When Cd4SSeTe2 (C2/m) is calculated with PET-OMat-S (machine-learned potential) (remark: without LO-TO splitting), the ω_max(Γ) is 170 cm-1.

We ran DFT (r2SCAN) on Ba2Cu2AsSbF2 (P4mm) (-1.2% (001) biaxial strain) and found that its cell volume per atom is 21.5 Å³ per atom.

When ZnSiP2 (Pna21) (-0.75% uniaxial strain along [100]) is calculated with DFT (PBEsol), the calculated VBM–CBM gap is 1.24 eV. When ZnSiP2 (chalcopyrite, I-42d) is measured, the band gap is 2.1 eV (earlier experiments on single crystals).

We ran DFT (PBEsol) on CsCrSb2S7 (C2) (parallel magnetic moments) and found that its cell volume per atom is 29.4 Å³ per atom.

We ran hybrid DFT (HSE06) on an ultrathin sheet of CdBr2 (ΔL/L_0 = +2% along the in-plane direction orthogonal to a shortest lattice vector, other dimensions clamped) and found that its electron affinity (EA) is 3.79 eV.

When Sn2PtS6 (P-3m1) is calculated with vdW-DF3-opt1, the cell volume per atom is 21.0 Å³ per atom.

We ran DFT (r2SCAN) on Lu2Cr2C3 (C2/m) (+1.6% equibiaxial strain in (100), other strain components zero) and found that its average in-plane normal stress (+ tensile, − compressive) is 5.883 GPa.

We ran r²SCAN+D4 on 27H-SiC (P3m1) and found that its calculated VBM–CBM gap is 2.33 eV. In the lab, SiC (hexagonal, P63mc) shows a band gap of 3.26 eV.